Computed values

With HSE06, we obtain for the (100) surface of KLiCu2Cl4 (I222) (12.7 Å film) a γ_surf of 0.26 J/m². Calculations on WSi3C4 (Fmm2, no. 42) with GAM (remark: doubtful: the cells may be in different spin or electronic states, so their differences needn't come from the stated change) yield a density of states within about 0.4 eV of the Fermi energy of 0.514 states/eV per atom. With HSE06, we obtain for a Bi substitutional on Co in La2CoPtO6 (P2_1/c, no. 14) (1 in 4) (remark: doubtful: the run may have ended in a false, metastable or unconverged electronic or spin state) a calculated maximum bandgap in the neighbourhood of the Fermi energy of 1.576 eV and a calculated E_gap (HOMO-LUMO) of 0.000 eV. Calculations on Co5Pd2(001) surface (C2/m, no. 12) (15.1 Å film) with PBEsol yield a density of states within about 0.2 eV of the Fermi energy of 1.105 states/eV per atom, a spin polarisation near the Fermi level of -73.47 % and a highest spin magnetic moment among all atomic sites of 1.909 Bohr magnetons. Calculations on TiRhSi(100) surface (Pnma, no. 62) (12.4 Å film) with HSE06 yield a calculated E_gap of 0.00 eV. With MACE-MPA-0 (machine-learned potential), we obtain for Cd2SiGeO6 (R3) an E_f of -1.85 eV atom⁻¹. With r2SCAN, we obtain for Sc3S4 (Cmmm, no. 65) an E_f of -2.22 eV atom⁻¹. With r²SCAN+SOC, we obtain for Cu3In(100) surface (I4/mmm, no. 139) (7.6 Å film) (remark: doubtful) a density of states within about 0.2 eV of the Fermi energy of 0.311 states/eV per atom. Calculations on In2Ga2PSb3(11-20) surface (R-3m, no. 166) (4.0 Å film) with HSE06 (remark: doubtful: it includes the strain energy of another functional's geometry) yield a γ_surf of 0.19 J/m². Calculations on a (001) film of Nb2Ru (about 10 Å thick, with Al for the outermost Nb) with r2SCAN yield a work function φ of 3.14 eV. Calculations on a (001)-oriented slab of TaMoB (about 8 Å thick (on the ordered crystal's own axes)) with PBEsol yield a calculated E_gap of 0.00 eV. With HSE06, we obtain for a Cd substitutional on Ga (8-fold site) in Ti4VGa3 (I4/mmm, no. 139) (1 in 12) a calculated E_gap (HOMO-LUMO) of 0.000 eV. With PBEsol, we obtain for Mg2GeSi2O8(001) surface (C2/m, no. 12) (15.2 Å film) an ionization energy of 6.69 eV. With evGW0@r²SCAN, we obtain for a Cl substitutional on N in CN (Pnnm, no. 58) (1 in 16) a calculated maximum bandgap in the neighbourhood of the Fermi energy of 1.656 eV and a calculated E_gap (HOMO-LUMO) of 1.656 eV. With r2SCAN, we obtain for CaIr2In2 (Fmmm, no. 69) a 589 nm reflectivity of 57.36 %, a refractive index at a wavelength of 589 nm of 2.809, a k at 589 nm of 3.442, a refractive index at a wavelength of 193 nm of 1.461 and a k at 193 nm of 1.736. With PET-OMat-S (machine-learned potential), we obtain for TiCo2P2 (P-3m1, no. 164) an atomic volume of 13.1 Å^3/atom. With mBEEF, we obtain for a neutral As vacancy (8-fold site) in Ca2CdAs2 (Cmc21) (30-atom cell) a calculated maximum bandgap in the neighbourhood of the Fermi energy of 0.708 eV and a calculated E_gap (HOMO-LUMO) of 0.098 eV. Experiment gives undoped Ca2CdAs2 (Cmc21) a band gap of 1.0 eV (UV/vis absorption). Calculations on a neutral Cu-on-Pt antisite in Pt2CuGa (P4/mmm) (32-atom cell) with HISS yield a density of states within about 0.4 eV of the Fermi energy of 0.176 states/eV per atom. Calculations on LaNi2Zn5 (Immm, no. 71) with r²SCAN+rVV10 yield an atomic volume of 16.0 Å^3/atom. With r2SCAN, we obtain for Zr3CuP (Cmcm) an E_f of -0.67 eV atom⁻¹. Calculations on the (11-20) surface of InGaP2 (R-3m) (9.9 Å film) with vdW-DF3-opt2 (remark: doubtful: it includes the strain energy of another functional's geometry) yield a γ_surf of 0.81 J/m². With PBEsol+D3(BJ), we obtain for Cs2CaCl2I2 (I4/mmm, no. 139) an elastic Debye temperature θD of 129.2 K. Calculations on a Ge substitutional on S (site 3 of 3) in hafnium trisulphide (P2_1/m, no. 11) (1 in 24) with HSE06+D3(BJ) yield a calculated E_gap (HOMO-LUMO) of 0.601 eV, a total spin magnetic moment of the cell of 2 Bohr magnetons and a highest spin magnetic moment among all atomic sites of 0.569 Bohr magnetons. Calculations on HfNb5C4(100) surface (C2/m, no. 12) (19.9 Å film) with mBEEF yield a density of states within about 0.2 eV of the Fermi energy of 0.494 states/eV per atom.